Simulation summary

| Formula | Symmetry | System | expt. | Theory | Calculated direct band gap [eV] |
|---|---|---|---|---|---|
| monoclinic Sb5O7I | P21/c | cell and ions relaxed in r2SCAN+rVV10 | optical gap 3.3 eV (2MC, single crystal, 298 K, optical absorption edge) | G₀W₀@PBE | 4.04 |
| tetragonal RbSn2Br5 | I4/mcm | - | optical gap 3.08 eV (powder, 295 K, diffuse reflectance) | r2SCAN+rVV10, corrected for spin-orbit coupling | 2.68 |
| rhombohedral Bi2Te3 | R-3m | - | smallest direct gap 0.18 eV | r²SCAN | 0.90 |
| trigonal Cs3Sb2Br9 | P-3m1 | - | optical gap 2.3 eV (trigonal) | r2SCAN-L | 2.06 |
| α-Co2SiO4 | - | - | - | HSEsol | 3.89 |
| buetschliite (K2Ca(CO3)2) | - | - | - | HSE06+D3 | 6.41 |
| zinc blende InP | F-43m | - | band gap 1.34 eV (zincblende, 300 K) | PBE | 0.45 |
| ZnAl2O4 spinel | Fd-3m | on the r2SCAN structure | - | G₀W₀@r2SCAN | 7.23 |
| CsInCl3 | I4/m | on the r2SCAN+rVV10 structure | optical gap 2.9 eV (charge-ordered distorted double perovskite, 300 K, optical absorbance in diamond anvil cell) | HSE06 with spin-orbit coupling | 2.69 |
| triclinic AgPd(IO3)3 | P-1 | - | - | rVV10 | 1.41 |
| cubic SrB6 | Pm-3m | - | band gap 1.15 eV (cubic hexaboride, single crystal, ARPES) | HSE06+D3 | 0.35 |
| RbCuZrS3 | Cmcm | on the r2SCAN structure | band gap 1.44 eV (diffuse reflectance) | an optimally tuned hybrid with spin-orbit coupling | 1.84 |